formula & space group & case & functional & remark & highest zone-center phonon [cm⁻¹] & lab value \\
\hline
ORb₂Se₂Zn₂ & C2/m & uniaxial strain ∥ [100]: -2% & r2SCAN meta-GGA & without LO-TO splitting & 677 & - \\
Ca2SrO3 & P-3m1 & - & rigid-ion Morse (force field) & without LO-TO splitting & 542 & - \\
CuGeLu & P6₃mc & - & DFT (PBEsol) & without LO-TO splitting & 231 & - \\
Cu2Ga & P-3m1 & - & DFT (PBEsol) & without LO-TO splitting & 223 & - \\
In₃SbTe₄Zn & P1 & - & r2SCAN meta-GGA & without LO-TO splitting & 184 & - \\
CuO₄Sr₂Zn & P4/mmm & biaxial ε∥ = +1%, (001) plane & CHGNet 0.3.0 (machine-learned potential) & without LO-TO splitting & 640 & - \\
cubic RuTe₂ & - & - & DFT-LDA & without LO-TO splitting & 238 & highest zone-centre phonon = 247 cm⁻¹ (single crystal, 80 K, far-infrared reflectance peak) \\
AlIr₂YZr & I4̄m2 & uniaxial strain ∥ [001]: +2.4% & HSE06 hybrid DFT & without LO-TO splitting & 351 & - \\
CuNa₂RbS₂ & I4/mmm & - & DFT (PBEsol) & without LO-TO splitting & 434 & - \\
pyrite-type RuS₂ & Pa3̄ & under 6 GPa & r2SCAN meta-GGA & without LO-TO splitting & 449 & - \\
Hf6Ag5Au & Cmm2 & - & r2SCAN meta-GGA & without LO-TO splitting & 163 & - \\
Cs₂F₆RbSb & Fm3̄m & - & DFT-LDA & without LO-TO splitting & 508 & - \\
YPdHgGe2 & I-4m2 & - & DFT (PBEsol) & without LO-TO splitting & 282 & - \\
Ge3Si6C & Cm & -1.5% uniaxial strain along [001] & r2SCAN meta-GGA & without LO-TO splitting & 650 & - \\
InBNP & R3m & - & DFT (PBEsol) & without LO-TO splitting & 953 & - \\
AlBGa₂P₄ & P3m1 & biaxial ε∥ = +1.5%, (101̄0) plane & DFT (PBEsol) & without LO-TO splitting & 670 & - \\